First-principles data

## orthorhombic AsIn₄N₂Sb [Pmm2, orthorhombic], S atom occupying an As lattice site, 1 of 4 replaced
HSE06 results
density of states within about 0.4 eV of the Fermi level: 0.192 states/eV per atom

## monoclinic AlN₆Sc₂Y₃ [C2/m, monoclinic]
r2SCAN results
lattice constant a: 5.699 Å
lattice constant b: 9.866 Å
lattice constant c: 5.677 Å

## SrSnS2 [P21/m], (100) surface, 8.4 Å film
PBEsol results
electron affinity: 3.17 eV

## hexagonal ZnTe (zinc telluride) [P6₄22, hexagonal]
r2SCAN0 results
calculated widest gap near the Fermi level: 2.366 eV
calculated gap between filled and empty levels: 2.366 eV
measured: ZnTe (F-43m): band gap = 2.26 eV